DFT results

trigonal Te (space group P3121), +2% uniaxial strain along [11-20] by r2SCAN meta-GGA => calculated band gap 0.18 eV; vs experiment: unstrained Te (P3121): band gap = 0.33 eV (0 K)
Al5P3As2 (space group No. 160) by HSEsol => calculated band gap 1.89 eV
Si2Bi2O (space group I4/mmm), at 3 GPa by MS2 => density of states within about 0.2 eV of the Fermi level 0.359 states/eV per atom
8H-ZnS (space group P63mc), -4.5% biaxial strain in the (0001) plane by PBEsol+D3(BJ) => volume 17.6 Å³/atom; vs experiment: unstrained ZnS (8-layer polytype, P63mc): volume = 19.71 Å³/atom (diffraction)